1. Pb₂ZnCuO₆ (R3): PBE formation energy from the elements -0.85 eV/atom
2. delta-lithium aluminum oxide: PBEsol formation energy from the elements -2.80 eV/atom [experimental value: LiAlO2 (P41212): formation enthalpy = -1190 kJ/mol (298 K, Kubaschewski's thermochemical tables)]
3. Mo₃NbN₄ (C2/m): r2SCAN formation energy from the elements -0.66 eV/atom
4. Al₃PtCoRu (P4mm): PBE formation energy from the elements -0.77 eV/atom
5. AlGaInSb₃ (Cm), Cm ordering, 57% unlike pairs: PET-OMat-S (machine-learned potential) formation energy from the elements -0.12 eV/atom
6. ordered Sc₀.₅Al₀.₅N (P4/mmm): PBE formation energy from the elements -1.46 eV/atom
7. AuSbPF (P3m1): PBE+D3(BJ) formation energy from the elements -0.29 eV/atom
8. MgGeO₂ (Amm2): LDA (remark: doubtful: it includes the strain energy of another functional's geometry) formation energy from the elements -1.98 eV/atom